Calculations on anatase TiO2 (I41/amd) with DFT (PBEsol) yield a theoretical Eg (direct) of 2.430 eV. Experimentally, TiO2 (I41/amd) has a smallest direct gap of 3.5 eV (anatase). With PBE0@PBE, we obtain for ordered Ga0.6Al0.4Sb (Imm2) a theoretical VBM–CBM gap of 1.67 eV. Experimentally, Ga0.6Al0.4Sb (alloy, F-43m) has a band gap of 1.16 eV (300 K, cast ingot, p-type 8.6e17 to 2.8e18 cm-3, optical). Calculations on ordered CdTe0.5Se0.5 (Cm) (under uniaxial strain of -1.5% in the [010] direction) with DFT (PBE) yield a theoretical Eg (direct) of 0.369 eV. Calculations on Cd2Pb3Se2Te3 (Cm) with revPBE (remark: doubtful: it relaxed to a cell whose proportions differ from the given one's by over 8%) yield an orientationally averaged effective hole mass (harmonic average) of 0.776 m₀. Calculations on CoO (P42/mmc) with DFT (PBEsol) yield a volume of 9.2 Å^3/atom. Measurements on CoO (Fm-3m) find a volume of 9.65 Å³/atom (diffraction). With CHGNet 0.3.0 (machine-learned potential), we obtain for Ru4Ir (P-3m1) (under uniaxial strain of -1.5% in the [0001] direction) a volume of 14.0 Å^3/atom. Calculations on a sheet of HfSTe (under an in-plane biaxial strain of +3.6%) with DFT (PBEsol) yield a ⟨dNN⟩ of 2.661 Å, a thickness between the outermost atoms of 3.066 Å, a shortest bond length from Hf to its first coordination sphere of 2.545 Å and a longest center-to-vertex distance in the Hf coordination polyhedron of 2.545 Å. Calculations on ScTiGa2 (Pmm2) with PET-OMAD-S (machine-learned potential) yield a lowest q = 0 optical phonon frequency ν_opt (minus sign if imaginary) of -42.82 cm⁻¹. With DFT (PBE), we obtain for ordered BaZr0.5Ti0.5O3 (P4/mmm) a formation enthalpy of -3.18 eV/atom. Calculations on WRuN (P4/nmm) (under uniaxial strain of -2.4% in the [100] direction) with PET-OMat-S (machine-learned potential) yield a volume of 11.5 Å^3/atom. Calculations on HfWSbP (Imm2) (+2.4% biaxial strain in the (001) plane) with DFT (PBE) yield a longest center-to-vertex distance in the Sb coordination polyhedron of 2.899 Å and a perpendicular strain ε⊥ along the (001) normal of -2.386 %. Calculations on TiPd4AuZn2 (R-3m) with DFT (PBEsol) yield a density of states within about 0.2 eV of the Fermi energy of 0.604 states/eV per atom. Calculations on ZrTiSi2 (Pmm2) (at 5 GPa) with DFT (PBE) (remark: doubtful) yield a longest center-to-vertex distance in the Ti coordination polyhedron of 2.910 Å. Calculations on CoAl2 (P-3m1) (non-spin-polarized) with DFT (r2SCAN) yield a volume of 13.3 Å^3/atom. Calculations on WMo3Te8 (Imm2) (-0.75% uniaxial strain along [100]) with rev-vdW-DF2 yield a unit cell dimension a of 3.509 Å, a length of lattice vector b of 28.17 Å, a length of lattice vector c of 6.132 Å, a D_calc of 8.177 g/cm3, a ⟨dNN⟩ of 2.729 Å and a shortest bond length from Mo to its first coordination sphere of 2.728 Å. Calculations on HfMoN2 (P-6m2) with DFT (PBE) yield a bulk modulus B0 of 285 GPa.